First-principles data

Na₂LiAlF₆ (Fm3̄m) | GGA-PBE | volume: 11.1 Å³ per atom [experiment: Na2LiAlF6 (P21/c): volume 10.63 Å³/atom (293 K, diffraction)]
Hf₃Zr₂Sn (Pmm2), substitutional sodium impurity at the zirconium site (site 3 of 3), 1 out of 8 | GGA-PBEsol | lattice constant a: 3.164 Å | lattice constant b: 15.21 Å | lattice constant c: 5.402 Å | mean distance from the doped site to its 12 nearest neighbours: 3.143 Å | change in volume per atom: -0.032 %
montroydite (mercuric oxide), substitutional gallium impurity at the mercury site, 1 out of 16 | r2SCAN+D3(BJ) | calculated widest gap near the Fermi level: 1.115 eV | calculated gap between filled and empty levels: 0.000 eV [experiment: undoped HgO (Pnma): band gap 1.9 eV (powder)]
ScAlN₂ (R3̄m), (112̄0) surface plane, film thickness 7.6 Å | SCAN (remark: doubtful: it includes the strain energy of another functional's geometry) | surface energy: 2.99 J/m²
Zn3SeTe2 (P3m1) | RPBE | mean electron effective mass: 0.11 electron masses
SnSi₄C₅ (I4̄m2), neutral silicon-on-carbon antisite defect (site 1 of 3), 50 atoms/cell | GGA-PBE | mean outward shift of the defect site's first shell of neighbours: 0.264 Å | largest shift of a host atom: 0.264 Å
Pb₂SnSe₃ (P3̄m1), (112̄0) surface plane, film thickness 8.6 Å | revTPSS (remark: doubtful: it includes the strain energy of another functional's geometry) | surface energy: 0.31 J/m²
Sn₂SeTe (R3̄m), (112̄0) surface plane, film thickness 4.3 Å | HSEsol | calculated smallest direct gap: 1.598 eV
CuBiTeSe (Pmc2₁), (0 1 0) surface plane, film thickness 4.4 Å | GGA-PBE | surface energy: 0.11 J/m²
Hf₂N₂S (P6₃/mmc), substitutional fluorine impurity at the sulfur site, 1 out of 6 | HSEsol (remark: doubtful) | net spin moment of the cell: 0.000 μB | largest spin moment on one atom: 0.000 μB
corundum-type gallium oxide, (0001) surface plane, film thickness 6.7 Å | HSE06@PBE | electron affinity: 3.63 eV [experiment: Ga2O3 (C2/m): electron affinity 4 eV]
TaWMo (P3m1), (112̄0) surface plane, film thickness 11.3 Å | GGA-PBE | surface energy: 2.90 J/m²
BN, sheet | LDA | lattice constant a: 2.487 Å | height between the outermost atoms: 0.000 Å
Rh₂Co₇Ag₃ (P3m1), substitutional aluminum impurity at the cobalt site (site 7 of 7), 4.76% Al substitution | GGA-PBEsol | lattice constant a: 2.630 Å | lattice constant c: 25.47 Å | mean distance from the doped site to its 12 nearest neighbours: 2.649 Å | change in volume per atom: 0.547 %
C (Fd-3m), (111) surface, 22.6 Å film, hydrogen-capped | r2SCAN+rVV10 | electron affinity: 0.56 eV
RbKRe₄As₄ (C2/m), (0 1 0) surface plane, film thickness 4.0 Å | GGA-PBEsol (remark: doubtful: it includes the strain energy of another functional's geometry) | surface energy: 1.30 J/m²
IrO₂ (iridium oxide) (P4₂/mnm), neutral vacant iridium site, 24-atom supercell, O-rich conditions | GGA-PBE (remark: doubtful: it includes the strain energy of another functional's geometry) | formation energy: 0.01 eV
Al₅PAs₄ (R3m) | GGA-PBEsol | calculated widest gap near the Fermi level: 1.275 eV | calculated gap between filled and empty levels: 1.275 eV
YTe (yttrium monotelluride) (P6₃/mmc) | GGA-PBE | volume: 29.5 Å³ per atom [experiment: YTe (Fm-3m): volume 28.30 Å³/atom (diffraction)]
face-centered cubic ruthenium, neutral ruthenium self-interstitial, 27 atoms/cell | LDA | density of states within about 0.4 eV of the Fermi level: 0.925 states/eV per atom
Sn₂Ge₅Si₅ (Pm), neutral vacant germanium site (site 3 of 5), relative to the pure elements, supercell of 24 atoms | MACE-MPA-0 (machine-learned potential) | formation energy: 2.15 eV
Bi₂O₂S (bismuth oxysulfide) (I4/mmm), (1 0 0) surface plane, film thickness 7.6 Å | revPBE (remark: doubtful: it includes the strain energy of another functional's geometry) | surface energy: 0.22 J/m²
FeNiTi₂O₆ (R3) | GGA-PBEsol (remark: doubtful) | density of states within about 0.4 eV of the Fermi level: 0.417 states/eV per atom | spin polarisation near the Fermi level: -99.64 %
ZrRuN2 (R-3m), (11-20) surface, 6.6 Å film | GGA-PBE | work function: 3.99 eV
Co₃NiSi₈ (Pm3̄m), substitutional gallium impurity at the silicon site, 1 out of 16 | LDA | density of states within about 0.4 eV of the Fermi level: 0.332 states/eV per atom
MgTa2O6 (P42/mnm), (001) surface, 9.2 Å film | PBE0@PBE | electron affinity: 3.93 eV
1T-tantalum disulfide, sheet, 4-layer stack | SCAN | density of states within about 0.2 eV of the Fermi level: 0.513 states/eV per atom
TaVMo₈Ge₃Si₃ (C2) | PET-OMat-S (machine-learned potential) | bulk modulus: 215 GPa
InGa₂SbAs₂ (P3m1), neutral interstitial hydrogen, 24 atoms/cell | r2SCAN+rVV10 | density of states within about 0.4 eV of the Fermi level: 0.113 states/eV per atom
BaTa3O6 (Cm) | GGA-PBEsol | density of states within about 0.4 eV of the Fermi level: 0.347 states/eV per atom
Na₂Au₂TeSe (Amm2), (0 1 0) surface plane, film thickness 9.3 Å | HSE | electron affinity: 2.91 eV
Co4HfZrSi4 (C2/m), (010) surface, 3.7 Å film | r²SCAN | work function: 4.71 eV